DFT results

monoclinic Tl2CaI4 (C2/m)
functional: LDA
electron effective mass m*: 0.44 m0

hexagonal CuNiSr2 (P63/mmc)
functional: GGA-PBEsol
lowest ω_opt(Γ) (< 0 if imaginary): 15.54 cm^-1

AlGaN2 (P3m1)
functional: r²SCAN
transverse sound velocity v_t of the polycrystalline aggregate: 5.062 km s⁻¹
θ_D^el: 754.5 K

tetragonal Zn3Ni4Fe (P4/mmm), (001) plane strained biaxially by -1%
functional: GGA-PBEsol
density of electronic states g(E) within roughly 0.2 eV on either side of the Fermi level: 0.525 states/eV per atom
spin polarization ratio near the Fermi energy: -25.26 %
highest spin moment of any atom: 2.521 Bohr magnetons
magnetocrystalline anisotropy energy (MAE, easy axis positive): 0.025 meV/atom
magnetocrystalline anisotropy constant K (K > 0 for an easy axis): 0.357 MJ/m³
local orbital moment on the most magnetic species: 0.062 Bohr magnetons

Fe5Co2Ni (I4/mmm)
functional: SOGGA11
net magnetic moment μ: 2.10 μ_B/atom

rhombohedral double perovskite TaBiBa2O6, under 6 GPa
functional: r²SCAN
electron effective mass m*: 0.51 m0

triclinic C3Te8 (P-1), under 1 GPa
functional: HSE06+D3
volume: 28.1 Å^3/atom

tetragonal Ga2CuPS2 (I-4m2), +4.5% strain along the [001] axis, no transverse cell relaxation
functional: revTPSS
hole effective mass m_h* harmonically averaged over directions: 0.293 m0

tetragonal PtCo5Mn2 (P4mm)
functional: PET-OMat-S (machine-learned potential)
remark: without LO-TO splitting
highest Γ-point phonon frequency: 269 cm^-1

AuPTe2 (Pm)
functional: PBEsol+D3(BJ)
remark: doubtful: it includes the strain energy of another functional's geometry
E_f: 0.26 eV atom⁻¹

trigonal Al4SnFe7 (P-3m1)
functional: r²SCAN
density ρ: 6.503 g/cc
⟨d_NN⟩: 2.461 Å
lattice constant a: 4.184 Å
unit-cell edge length c: 10.40 Å
average Sn-site bond length (14 nearest neighbors): 2.799 Å

tetragonal Mn4N3 (I4/mmm)
functional: RPA@PBEsol
remark: doubtful: it includes the strain energy of another functional's geometry
E_f: -0.21 eV atom⁻¹

orthorhombic SiO2 (P212121), (001) plane strained biaxially by +0.5%
functional: GGA-PBEsol
lattice constant a: 7.070 Å
lattice constant b: 7.171 Å
unit-cell edge length c: 7.139 Å
density ρ: 2.205 g/cc
⟨d_NN⟩: 1.620 Å
min. O–1NN distance: 1.620 Å
measured: SiO2 (P212121): a = 7.09, b = 7.22, c = 7.3 Å (diffraction, on the paper's own axes); unstrained SiO2 (β-tridymite, P212121): density = 2.239 g/cm³ (428 K)

cubic GaCoFeZr (F-43m)
functional: HSE
calculated minimum direct energy gap: 1.087 eV

orthorhombic ordered Cd0.75Hg0.25S (Amm2), (010) plane strained biaxially by +0.75%
functional: r²SCAN
hole effective mass m_h* harmonically averaged over directions: 0.436 m0
median energy of optical transitions: 5.523 eV
strain energy: 0.643 meV/atom
⟨σ_∥⟩ (tension positive): 0.582 GPa

cubic La (Im-3m), under 2 GPa
functional: TM
density of electronic states g(E) within roughly 0.2 eV on either side of the Fermi level: 2.710 states/eV per atom
Fermi-surface average of v_F: 3.194 10⁵ m/s

tetragonal Al2Cu4NbTi (P4/mmm)
functional: vdW-DF-cx
density of electronic states g(E) within roughly 0.4 eV on either side of the Fermi level: 0.613 states/eV per atom
spin polarization ratio near the Fermi energy: 0.92 %
highest spin moment of any atom: 0.534 Bohr magnetons

tetragonal Li3Ag5 (P4/mmm), (110) plane strained biaxially by +0.5%
functional: r²SCAN
calculated band gap E_g: 0.00 eV

SrNiGe2 (Cmcm), +1.2% biaxial strain in the (010) plane
functional: PET-OMat-S (machine-learned potential)
strain energy: 2.051 meV/atom
⟨σ_∥⟩ (tension positive): 1.340 GPa

cubic Ni2SiO4 (Fd-3m), (001) plane strained biaxially by +3%, remaining dimensions unchanged
functional: r²SCAN+rVV10
net magnetic moment μ: 0.57 μ_B/atom

rhombohedral SrGeF (R-3m)
functional: PBEsol+D3(BJ)
electron effective mass m*: 0.07 m0

CF5NS2 (P-1), +2% biaxial strain in the (100) plane
functional: HSE06+D3
remark: doubtful: the cell may not be fully relaxed
electron effective mass m*: 4.40 m0

BeCd3S2Te2 (R3m)
functional: r²SCAN
calculated minimum direct energy gap: 0.580 eV

NaLiNb2Te4 (P-3m1), on the lattice of NaLiNb2Se4
functional: HSE
calculated band gap E_g: 0.86 eV